DFT results

formula; symmetry; case; functional; remark; result; expt.
TlMnGe₂O₆; C2/c; -; DFT (r2SCAN); -; largest spin moment on one atom 3.810 μB; -
Ti6Fe7Al16; Immm; -; DFT (PBE); -; largest spin moment on one atom 1.110 μB; -
MnI2; -; sheet, +2% uniaxial strain along a shortest lattice vector, other dimensions held; DFT (PBEsol); -; "largest spin moment on one atom 4.305 μB; energy relative to the unstrained cell 1.819 meV/atom; uniaxial stress, positive in tension 0.631 N/m"; -
Cs2MoNaF6; Fm-3m; -2.4% biaxial strain in the (111) plane; HSE06@PBE; -; largest spin moment on one atom 2.456 μB; -
hexagonal Gd₂O₃; -; -; PBE0; -; largest spin moment on one atom 6.843 μB; -
LiFePO₄; Pnma; ε_biax = -2% in the (001) plane; DFT (r2SCAN); not the ground state; largest spin moment on one atom 3.655 μB; unstrained LiFePO4 (Pnma): ordered moment 4.09 μB (for Fe)
CeBa2NbO6; P4/mmm; -; DFT (PBE); -; largest spin moment on one atom 0.293 μB; -
KTi2TaO6; P4mm; -; HSEsol; not the ground state; largest spin moment on one atom 1.193 μB; -